L12 Ni3Pt (Pm-3m) by r²SCAN => ratio of the second-greatest to the greatest of the three principal plasma energies 1, share of sunlight that a flat surface absorbs 27 %, transmittance of daylight through a film 200 nm thick 0.00 %, plasmonic quality −ε1/ε2 at 555 nm 0.67, reflectance at 555 nm 70 %, contrast of the reflectance between polarisations at 555 nm 0 points
double perovskite Sr2YNbO6 by r2SCAN+rVV10 => density 5.39 g/cm³, energy above competing phases -38 meV/atom, cohesive energy 6.66 eV/atom
ScInTe3 (R3m) by r2SCAN+rVV10, at 300 K with vibrations => volume at 300 K with vibrations by r2SCAN 33.32 Å³ per atom
Fe3Si (Fm-3m) by r2SCAN+DMFT at 600 K with a fixed double counting, paramagnetic, with an assumed rate for phonons => paramagnet's resistivity at 600 K by DMFT 168 μΩ cm, paramagnet's Seebeck coefficient at 600 K by DMFT -16 μV/K
La3P2Te (P-3m1) by r²SCAN => contrast of the reflectance between polarisations at 633 nm 1 points, mean ε2 of the transitions between bands from 800 to 2500 nm 7.7, mean absorption of a small sphere in water from 700 to 1350 nm 11.9 μm² per μm³, mean absorption of a small sphere in water from 400 to 700 nm 7.3 μm² per μm³
Y3Cu2Al7 (R-3m) by r²SCAN => formation energy -0.54 eV/atom
SrWN3 (P1) by HSE06+D3 => formation energy -0.69 eV/atom
MgCd4S5 (I-4) by r2SCAN with independent particles and G0W0's gap, where absorption reaches 1 per μm => photon energy at which absorption reaches 1 per μm 2.93 eV
BaZn2(AsO4)2 (P21/c) by HSE06 => volume 16.2 Å³/atom [measured: volume 15.90 Å³/atom (diffraction)]
Ag2ZnSiTe3S (Cm) by AMSET without the carriers' screening of phonons (r2SCAN's bands fitted to HSE06's, with spin-orbit coupling) => Seebeck coefficient with 10¹⁹ electrons per cm³ at 900 K by AMSET -249 μV/K, rate at which polar phonons scatter electrons in the pure crystal at 900 K 84.3 per ps, share of polar phonons in the pure crystal's scattering of electrons at 900 K 90 %
Y2SeO6 (P212121) by DD-RSH-CAM with spin-orbit coupling => calculated excess of the least direct gap over the band gap by DD-RSH-CAM 0.03 eV
HfTiCu (P4/nmm) by r²SCAN => density 9.55 g/cm³, energy above competing phases 11 meV/atom, cohesive energy 5.12 eV/atom, states at Fermi level 0.48 per eV per atom
HfMnCo4 (F-43m), (100)-oriented surface by r²SCAN => work function 4.21 eV
Sr5Ag2O8 (I4/mmm) by r²SCAN => lattice thermal conductivity in its best direction at 300 K by the Boltzmann equation in r2SCAN 4.99 W/(m K)
Cu2B2Se3S (C2) by r²SCAN (remark: without LO-TO splitting) => highest zone-center phonon 615 cm-1
HfZr2O (Pnna) by Meep, on r2SCAN+rVV10 => contrast of the mask's dense lines 94.5 %, mask's difference in best focus between two pitches 9.0 nm
BiCuTe2 (Pnma), (001) surface by r²SCAN => surface energy 0.14 J/m2
La5Cu2Au3Al15 (I4mm) by r²SCAN => density 5.93 g/cm³, energy above competing phases 1 meV/atom, cohesive energy 4.30 eV/atom, states at Fermi level 0.25 per eV per atom
Ta6Zn7 (R-3m) by r²SCAN => product of λ and the phonons' mean square energy 79 meV², logarithmic mean energy of the phonons that couple in r2SCAN 15.8 meV
Pr2BiN (P4/nmm) by r2SCAN+rVV10 => formation energy -1.39 eV/atom
B2 ScZn (Pm-3m), wavelength: 555, thickness: 200 by GGA-PBEsol => least plasma energy over polarisations 4.50 eV, ratio of the second-greatest to the greatest of the three principal plasma energies 1, reflectance at 555 nm 50 %, plasmonic quality −ε1/ε2 at 555 nm 0.00, lightness L* 76, redness a* 2
GdVO4 (I41/amd), temperature: 300 by Boltzmann equation in PET-OMat, on a structure that the potential relaxed and DFT didn't (remark: without scattering by spins) => mean lattice thermal conductivity at 300 K by the Boltzmann equation in a learned potential 6.27 W/(m K), lattice thermal conductivity in its best direction at 300 K by the Boltzmann equation in a learned potential 8.22 W/(m K), lattice thermal conductivity in its worst direction at 300 K by the Boltzmann equation in a learned potential 5.30 W/(m K), ratio of the best direction's lattice thermal conductivity to the worst's at 300 K by the Boltzmann equation in a learned potential 1.55, mean lattice thermal conductivity with one isotope of each element at 300 K by the Boltzmann equation in a learned potential 6.30 W/(m K), lattice thermal conductivity along a at 300 K by the Boltzmann equation in a learned potential 5.30 W/(m K) [measured: thermal conductivity 9.9 W/(m K) (zircon, single crystal, along a, 300 K, undoped), thermal conductivity 8.5 W/(m K) (in the basal plane, 295 K, quasi-one-dimensional flash method)]
CsCuAu2S2 (C2/m) by a model fitted to full electron-phonon transport (PBEsol, on bands fitted to HSE06's, with spin-orbit coupling) => best power factor with electrons, as a mean over directions, by a model fitted to full matrix elements 7.3 μW/(cm K²)
Ni4AlSi3 (R3), (01-12)-oriented surface, without spin polarization by r²SCAN => surface energy 1.47 J/m2
InSiS3 (P-31m), bands: r2scan, direction: fastest, kelvin: 300, field: 100, length: 50 by Monte Carlo on r2SCAN's valleys => maximum drift velocity of electrons 1.137 10⁷ cm/s, field at which electrons reach 90% of their maximum velocity 52 kV/cm, field at the electrons' peak velocity 71 kV/cm, fall of the electrons' velocity between the field of its maximum and twice that field 33 %, drift velocity of electrons at 100 kV/cm 0.99 10⁷ cm/s, mean energy of electrons at 100 kV/cm 0.260 eV
Sc3Se2S2 (C2/m), (101)-oriented surface by r²SCAN => surface energy 0.58 J/m2
HgTeSe2 (P42/mmc) by rev-vdW-DF2 => formation energy 0.01 eV/atom
MgMnTi2O6 (R3) by Boltzmann equation in the hybrid HSE06 (remark: without scattering by spins) => ratio of the best direction's lattice thermal conductivity to the worst's at 300 K by the Boltzmann equation in HSE06 1.12, lattice thermal conductivity in its worst direction at 300 K by the Boltzmann equation in HSE06 6.73 W/(m K), mean lattice thermal conductivity in HSE06 at 300 K 7.27 W/(m K)
Zr5In4 (P63/mcm) by GGA-PBEsol => density 7.80 g/cm³, energy above competing phases 33 meV/atom, states at Fermi level 1.02 per eV per atom
Sc2Ni2Sn (P4/mbm) by Meep, on r2SCAN => wire-grid extinction ratio at 365 nm 29.1 dB, wire-grid transmittance at 365 nm 66 %
AgAlTe2 (I-42d) by HSEsol => volume 29.8 Å³/atom [measured: volume 29.31 Å³/atom (diffraction)]
Fe2Ni3 (I4/mmm) by r²SCAN => ratio of the second-greatest to the greatest of the three principal plasma energies 1, share of sunlight that a flat surface absorbs 33 %, transmittance of daylight through a film 10 nm thick 17 %, plasmonic quality −ε1/ε2 at 633 nm 0.14, reflectance at 633 nm 61 %, contrast of the reflectance between polarisations at 633 nm 0 points